Computed values

crystal; space group; case; method; volume [Å³/atom]; experiment
BeCdSSe; R3m; -; PET-MAD-S 1.6+D3(BJ) (machine-learned potential); 20.7; -
Nb2TaC3; Immm; -1.5% uniaxial strain parallel to [001]; PBEsol; 10.9; -
Al2YLaO6; P4/mmm; -; PBE; 10.7; -
Pb2HfTiO6; Amm2; -; PBE; 14.0; -
cadmium titanate (CdTiO3); Imma; -; SevenNet-l3i5 (machine-learned potential); 11.4; CdTiO3 (Pna21): volume = 11.03 Å³/atom (diffraction)
Pd4ZrCaP4; C2/m; (100)-plane biaxial strain: -0.5%; r2SCAN; 16.0; -
In2Ga3AlN6; Cm; -; MACE-MPA-0+D3(BJ) (machine-learned potential); 12.5; -
zinc-blende BP; F-43m; +3% biaxial strain in the (001) plane; PBEsol; 12.1; unstrained BP (F-43m): volume = 11.68 Å³/atom (diffraction)
AgBi2; Cmcm; -; PBEsol; 27.7; -
MnSr2SeO6; C2/m; -; PBE+U; 12.4; -
rock salt indium monotelluride; -; under an applied pressure of 1.5 GPa; PBE; 30.0; InTe (Fm-3m) at ambient pressure: volume = 29.22 Å³/atom (diffraction)
Ti5NbHf2Si8; Pmm2; (010)-plane biaxial strain: +2.4%; r2SCAN; 16.0; -
Sr2TiRuO6; P4/mmm; +0.8% biaxial strain in the (001) plane; PET-OMat-S (machine-learned potential); 12.5; -
GaSc4YN6; C2; -; SevenNet-l3i5 (machine-learned potential); 11.9; -
Cd2Rh; P4/mmm; (001)-plane biaxial strain: +0.8%; PBEsol; 20.6; -
MgAl2ZrO6; P4/mmm; -; PBEsol; 9.5; -
AlScBN3; P3m1; -; LDA; 9.9; -
sodium lanthanum titanate (NaLaTi2O6); P4/mmm; (110)-plane biaxial strain: +1%; PBE; 12.1; -
WTi; Pm-3m; (001)-plane biaxial strain: -0.5%; EAM (force field); 16.5; -
L1₁-ordered CuPt; -; (0001)-plane biaxial strain: +1%; r2SCAN; 13.8; -
Hf2ZrTi2N5; Cm; -2.4% biaxial strain in the (010) plane; PBE; 10.6; -
BiLi2SbO6; P4/m; -; r2SCAN; 11.9; -
4H-germanium; -; -; GFN1-xTB (tight binding); 24.4; Ge (Fd-3m): volume = 22.63 Å³/atom (diffraction)
Al2LuYO6; P-3m1; (10-10)-plane biaxial strain: +1.6%; MACE-MPA-0+D3(BJ) (machine-learned potential); 11.7; -
Se2S; C2; (001)-plane biaxial strain: -1%; PBE+D3(BJ); 23.5; -
ordered Cd0.5Zn0.5Se; P3m1; -; r2SCAN; 25.6; -
MnBaSb2; I4/mmm; -1.5% uniaxial strain parallel to [110]; MACE-MPA-0 (machine-learned potential); 30.6; unstrained MnBaSb2 (I4/mmm): volume = 31.22 Å³/atom (diffraction)
AlRuLa2O6; P4/mmm; under an applied pressure of 4 GPa; PET-OMAD-S (machine-learned potential); 11.3; -
FeCo; Amm2; (100)-plane biaxial strain: +2.4%; PBEsol; 11.2; unstrained FeCo (Pm-3m): volume = 11.66 Å³/atom (diffraction)
ordered Hf0.5Zr0.5N; P-6m2; -; PBEsol; 11.6; -
Ni3CuFe8; P-3m1; under an applied pressure of 4 GPa; PBEsol; 10.9; -
AlGa2As3; Imm2; +3% uniaxial strain parallel to [010]; PBEsol; 23.3; -